Calculated properties

| formula | space group | case | theory | result | observed |
|---|---|---|---|---|---|
| orthorhombic cobalt oxyhydroxide (CoO(OH)) | Pmn2_1, no. 31 | - | HSE06 | calculated energy gap 3.30 eV | - |
| tetragonal Lu2Ni2Pb | P4/mbm, no. 127 | no spin | r2SCAN | mean atomic volume 19.1 A^3/atom | - |
| KEuOs4P4 | P4/mmm | - | r2SCAN | magnetic moment per atom 0.68 μB per atom | - |
| orthorhombic Li2SiTeO6 | Pnn2, no. 34 | - | r2SCAN | magnetic moment per atom 0.00 μB per atom | - |
| tetragonal LaScSi | I4/mmm, no. 139 | - | PBE | mean atomic volume 25.4 A^3/atom | - |
| rhombohedral K4HgAs2 | R-3m, no. 166 | - | HSE06 | formation energy -0.50 eV per atom | - |
| monoclinic RbFeS2 | C2/c, no. 15 | - | r2SCAN+rVV10 | site magnetic moment (max.) 3.24 Bohr magnetons; saturation magnetic polarisation Js 0.00 T | ordered moment = 1.8 μB (powder, for Fe, neutron diffraction) |
| cubic Li2ScAl | Fm-3m, no. 225 | - | PBE | density 2.11 g/cm³; ΔE vs. competing phases 63 meV/atom; cohesive energy of the solid 2.85 eV per atom; N(EF) 0.28 per eV per atom | - |
| tetragonal Li2HgO2 | I4/mmm, no. 139 | - | HSE06 | calculated energy gap 4.03 eV | - |
| cubic Rb2TlGaF6 | Fm-3m, no. 225 | - | r2SCAN | density 5.07 g/cm³; cohesive energy of the solid 3.97 eV per atom | - |
| cubic V3Mn4Sb | Im-3m, no. 229 | - | r2SCAN | density 6.84 g/cm³; ΔE vs. competing phases 70 meV/atom; cohesive energy of the solid 3.84 eV per atom; N(EF) 0.31 per eV per atom | - |
| orthorhombic Ag2CuPS4 | Pmn2_1, no. 31 | - | r2SCAN | electronic part of the relative permittivity at the r²SCAN level 7.34 | - |
| rhombohedral manganese ditelluride (MnTe2) | R-3m, no. 166 | - | r2SCAN | magnetic moment per atom 1.03 μB per atom | - |
| YPt2Si | Pnma | - | r2SCAN | magnetic moment per atom 0.00 μB per atom | - |
| Cu2TcBr6 | R-3 | - | r2SCAN+rVV10 | formation energy -0.48 eV per atom | - |
| orthorhombic lead bismuth oxybromide (PbBiO2Br) | Cmcm, no. 63 | - | r2SCAN+rVV10 | magnetic moment per atom 0.00 μB per atom | - |
| hexagonal YNi3Pt2 | P6/mmm, no. 191 | - | r2SCAN | magnetic moment per atom 0.32 μB per atom | - |
| Sr3Mn2O7 | I4/mmm | no spin | PBE | mean atomic volume 12.0 A^3/atom | - |
| Li3AlF6 | R3 | - | r2SCAN | calculated min. direct gap 9.60 eV | - |
| hexagonal nickel trifluoride (NiF3) | P6/mmm, no. 191 | - | r2SCAN+U | site magnetic moment (max.) 1.14 Bohr magnetons; saturation magnetic polarisation Js 0.21 T; unsigned degree of spin polarisation at EF 100 %; energy gain of the FM state over the most stable alternative spin configuration 15.1 meV per magnetic atom | - |
| monoclinic La2OCl4 | P2_1/m, no. 11 | no spin | r2SCAN+rVV10 | formation energy -3.12 eV per atom | - |
| hexagonal manganese(II) oxide (MnO) | P6_3/mmc, no. 194 | - | r2SCAN+U | mean atomic volume 12.7 A^3/atom | MnO (Fm-3m): volume = 10.97 Å³/atom (diffraction) |
| MnTc2O8 | C2/c | - | r2SCAN | mean atomic volume 15.3 A^3/atom | - |
| Co3PdPtCu | C2 | - | the learned potential PET-OMATPES, at its own relaxed structure and not DFT's | volume V after geometry optimisation with a machine-learned force field 12.60 A^3/atom; formation energy ΔEf with structures relaxed and evaluated by a machine-learned interatomic potential 0.008 eV per atom; machine-learned force field energy above the hull of competing phases at MLFF-optimised geometries 143 meV/atom | - |